Simulation summary

- demicheleite-(Br) (BiSBr) (Pnma, No. 62), r2SCAN+rVV10 optimized structure: HLE17 calculated least direct gap 2.55 eV [expt.: BiSBr (Pnma): smallest direct gap = 2.03 eV (film, photothermal deflection spectroscopy)]
- triclinic KSbSe2 (P-1, No. 2): r2SCANh calculated least direct gap 2.24 eV
- orthorhombic KGaSnSe4 (I222, No. 23), r2SCAN+rVV10 optimized structure: evGW0 calculated least direct gap 3.52 eV [expt.: KGaSnSe4 (γ, cubic, Pa-3): band gap = 2.1 eV]
- orthorhombic InVO4 (Cmcm, No. 63), geometry: r2SCAN: LC-ωPBE calculated least direct gap 10.25 eV
- orthorhombic In2Te3 (Imm2, No. 44), r2SCAN+rVV10 optimized structure: DD-RSH-CAM with spin-orbit coupling calculated least direct gap 1.02 eV [expt.: In2Te3 (F-43m): smallest direct gap = 1.14 eV (298 K)]
- triclinic NbI5 (P-1, No. 2): HSE06 calculated least direct gap 1.79 eV
- monoclinic Na2ZnGe2S6 (Cc, No. 9): HSE06+D3 calculated least direct gap 3.52 eV [expt.: band gap = 3.25 eV]
- cubic Na2S: LDA calculated least direct gap 2.48 eV
- ZnB12O14(OH)10 (P21/c), on the r2SCAN+rVV10 structure: HISS calculated least direct gap 8.92 eV
- orthorhombic NaSc(SeO3)2 (Pnma, No. 62): r2SCAN+D4 calculated least direct gap 4.37 eV [expt.: optical gap = 5.5 eV (298 K, UV-vis diffuse reflectance)]
- spinel CdCr2S4 (Fd-3m): PBE calculated least direct gap 0.86 eV
- rock salt EuSe: HSE06+D3 calculated least direct gap 0.93 eV